First-principles data

compound & space group & system & method & remark & result & measured \\
\hline
Cu$_{3}$ZnO$_{4}$ & No. 215 & - & DFT-PBEsol & - & density 5.910 g/cm³; mean distance to the nearest neighbour 1.938 Å; lattice constant a 4.480 Å; mean distance from Cu to its 4 nearest neighbours 1.936 Å & - \\
CaAgP & No. 194 & - & GW (G0W0@r2SCAN) & - & calculated band gap 0.80 eV & - \\
NbAs$_{2}$ & No. 12 & (100) biaxial strain, ε = +3% & PET-OMat-S (machine-learned potential) & without LO-TO splitting & highest zone-center phonon 247 cm-1 & unstrained NbAs2 (monoclinic, C2/m): highest zone-centre phonon 300 cm⁻¹ (single crystal, 10 K, polarized Raman scattering) \\
Ge$_{2}$O$_{3}$ & No. 14 & - & DFT-r2SCAN & - & calculated smallest direct gap 2.349 eV & - \\